Simulation summary

Compound & Symmetry & System & observed & Theory & Remark & Volume [Å3/atom] \\
\hline
Ti4MoGeSi2 & Cmmm & - & - & GGA-PBEsol & - & 14.6 \\
Ga5As2Sb3 & R3m & - & - & CHGNet 0.3.0 (machine-learned potential) & - & 27.3 \\
Li2SrGeSe4 & I-42m & at 2 GPa & - & HSE & - & 23.0 \\
Zr$_{2}$PtNiSi$_{2}$ & R3m, #160 & - & - & LDA & - & 17.0 \\
Cs$_{2}$HgSe$_{2}$ & C2/m, #12 & -1.2% biaxial strain in the (001) plane & unstrained Cs2HgSe2 (Pbam): volume = 39.83 Å³/atom (100 K, diffraction) & GGA-PBEsol & - & 41.5 \\
Sn5STe4 & Imm2 & at 2 GPa & - & PET-MAD-S 1.6 (machine-learned potential) & - & 30.0 \\
rutile hafnium dioxide & - & - & HfO2 (P21/c): volume = 11.53 Å³/atom (diffraction) & MACE-MPA-0 (machine-learned potential) & - & 12.7 \\
Ca$_{2}$N$_{2}$S & C2/c, #15 & - & - & LDA & - & 16.1 \\
YBrClI & P$\bar{1}$, #2 & +0.5% uniaxial strain along [010] & - & r²SCAN+D3(BJ) & - & 30.5 \\
Zr$_{4}$Ti$_{2}$NbBi & Amm2, #38 & - & - & HSE & - & 21.1 \\
hafnium orthosilicate & Cmmm, #65 & - & HfSiO4 (I41/amd): volume = 10.73 Å³/atom (diffraction) & r²SCAN & - & 10.1 \\
YMnFeSi$_{2}$ & F222, #22 & at 12 GPa & - & PET-OMat-S (machine-learned potential) & - & 14.2 \\
V$_{2}$TiSi$_{2}$C$_{5}$ & P3m1, #156 & -0.5% biaxial strain in the (0001) plane & - & GGA-PBEsol & - & 11.1 \\
LaPtNi$_{3}$Pd & Imma, #74 & - & - & GGA-PBEsol & - & 15.4 \\
SrAg$_{2}$GeS$_{2}$Se$_{2}$ & P1, #1 & - & - & MACE-MPA-0 (machine-learned potential) & - & 24.4 \\
Th2NiSnN2As2 & P-4m2 & - & - & rSCAN & - & 19.0 \\
FeInF$_{6}$ & R$\bar{3}$m, #166 & - & - & HSE & not the ground state & 11.1 \\
8H-zinc(II) sulfide & - & started as P63mc & volume = 19.71 Å³/atom (8-layer polytype, diffraction) & Stillinger-Weber (force field) & - & 19.7 \\
ZnRhSi$_{2}$ & P4/nmm, #129 & +3% uniaxial strain along [010] & - & GGA-PBEsol & - & 14.4 \\
Mg$_{4}$Zr$_{4}$Pd$_{7}$Pt & Cm, #8 & - & - & HSE & - & 17.8 \\
Fe6GeO8 & Fm-3m & at 6 GPa & - & MACE-MPA-0 (machine-learned potential) & - & 13.2 \\
RbK4CuSb2 & R-3m & - & - & AM05 & - & 36.5 \\
TiReAs$_{2}$ & Pmc2$_{1}$, #26 & - & - & PET-OMat-S (machine-learned potential) & - & 16.4 \\
PbCd$_{4}$Te$_{5}$ & Imm2, #44 & - & - & GGA-PBEsol & - & 36.5 \\
ferrous selenide & P6$_{3}$/mmc, #194 & - & volume = 17.02 Å³/atom (diffraction) & GGA-PBEsol & not the ground state & 14.8 \\
Zr2TiPd2Ni2As4 & Pm & +1.5% biaxial strain in the (001) plane & - & PET-OMat-S+D3(BJ) (machine-learned potential) & - & 16.5 \\
NiAuSn$_{8}$ & C222, #21 & -2% biaxial strain in the (001) plane & - & PET-OMat-S (machine-learned potential) & - & 24.4 \\
MgPtNiIn & F$\bar{4}$3m, #216 & +1% uniaxial strain along [111] & - & GGA-PBEsol & - & 15.5 \\
La$_{2}$Bi$_{2}$In$_{2}$O & I4/mmm, #139 & - & - & HSE & - & 29.5 \\
W$_{2}$TiS$_{2}$Se$_{4}$ & P3m1, #156 & -3.6% uniaxial strain along [11-20] & - & r²SCAN+D3(BJ) & - & 20.1 \\
Sc2AsSb & R-3m & - & - & GGA-PBEsol & - & 22.1 \\
La2PdZnSb2O2 & P-4m2 & - & - & r²SCAN & - & 21.2 \\